{"formula": "tetragonal La1 Se1 Sn1", "sg": "I4/mmm", "case": "(100) facet, 8.4-Å-thick slab", "xc": "LDA", "remark": "doubtful: it includes the strain energy of another functional's geometry", "γ_surf [J m⁻²]": 0.9}
{"formula": "Ni2Ga2Al", "sg": "P-3m1", "case": "(11-20) surface, 6.0 Å film", "xc": "HISS+SOC", "remark": "doubtful: it includes the strain energy of another functional's geometry", "γ_surf [J m⁻²]": 1.7}
{"formula": "monoclinic O3 Pb1 S1", "sg": "P2₁/m", "case": "(010) facet, 5.3-Å-thick slab", "xc": "r2SCAN", "γ_surf [J m⁻²]": 0.4}
{"formula": "Fe1 Ru1 Ti6", "case": "(100)-cut slab, ~11 Å slab cut parallel to {110} of the tetragonal parent structure, with Co occupying the outermost Fe sites", "xc": "HSE06", "computed bandgap [eV]": 0.0}
{"formula": "4H-SiC", "sg": "P6₃mc", "case": "(101̄0) facet, 5.3-Å-thick slab passivated with hydrogen", "xc": "LDA", "computed minimum vertical band gap [eV]": 3.204, "measured": "bulk SiC (3C, F-43m): smallest direct gap 5.8 eV (X5v-X1c critical point transition, assigned with band calculation, reflectivity)"}
{"formula": "rhombohedral Al3 As5 B2", "sg": "R3m", "case": "neutral point defect V_B (site 1 of 2), cell size N_atoms = 70", "xc": "HSE06", "remark": "doubtful: the cells may differ in a second way, such as a distortion that only some of them made, so their differences needn't come from the stated change", "computed largest energy gap near the Fermi level [eV]": 0.953}
{"formula": "cubic Rh3 Ti5", "sg": "Im3̄m", "case": "neutral point defect Rh_Ti (next to 8 Ti), cell size N_atoms = 32", "xc": "r2SCAN", "average outward displacement of the defect's nearest neighbors [angstrom]": -0.011, "largest host-atom relaxation distance [angstrom]": 0.028}
{"formula": "monoclinic Ca5 Co1 O6", "sg": "C2/m", "case": "neutral point defect V_Ca (site 1 of 3), cell size N_atoms = 36", "xc": "r2SCAN", "total spin magnetic moment of the cell [μB]": 11, "maximum site-projected spin moment [μB]": 2.927}
{"formula": "rhombohedral Ag1 Al3 Cu3", "sg": "R3m", "xc": "PBEsol", "atomic volume [Å^3/atom]": 14}
{"formula": "cubic Cu7 P1", "sg": "Fm3̄m", "case": "neutral point defect Cu_P, cell size N_atoms = 32", "xc": "PBEsol", "density of states within about 0.4 eV of the Fermi energy [states/eV per atom]": 0.301}
{"formula": "trigonal Al5 Ga1", "sg": "P3̄m1", "case": "point defect Pb_Ga, 1 in every 4 substituted", "xc": "r2SCAN", "density of states within about 0.4 eV of the Fermi energy [states/eV per atom]": 0.396}
{"formula": "tetragonal Au1 Cl1 Fr1 I2", "sg": "I4/mmm", "case": "(100) facet, 8.1-Å-thick slab", "xc": "PBEsol", "CBM depth below vacuum [eV]": 4.6}
{"formula": "tetragonal Cd1 Mg3 Te4", "sg": "P4̄m2", "case": "point defect Bi_Te (next to 2 Cd and 2 Mg), 1 in every 16 substituted", "xc": "r2SCAN", "remark": "doubtful", "computed largest energy gap near the Fermi level [eV]": 1.742, "measured": "Cd1 Mg3 Te4 (alloy, F-43m): band gap 2.8 eV (film)"}
{"formula": "In6GaPAs6", "sg": "Imm2", "xc": "r2SCAN", "computed largest energy gap near the Fermi level [eV]": 0.231, "computed E_gap (HOMO-LUMO) [eV]": 0.231}
{"formula": "monoclinic C1 Hf8 N7", "sg": "P2/m", "case": "neutral point defect V_N (site 3 of 5), supercell size: 32 atoms, reference: pure elements", "xc": "PBEsol", "formation energy [eV]": 3.6}
{"formula": "Sc5Co4Ga", "sg": "P4/mmm", "xc": "PET-OMat-S (machine-learned potential)", "Voigt–Reuss–Hill shear modulus [GPa]": 49.06, "Young's modulus (Voigt–Reuss–Hill average) [GPa]": 127.2, "elastic stiffness coefficient c11 [GPa]": 172.4, "elastic stiffness coefficient c12 [GPa]": 71.57, "elastic stiffness coefficient c13 [GPa]": 78.95, "elastic stiffness coefficient c33 [GPa]": 138.5}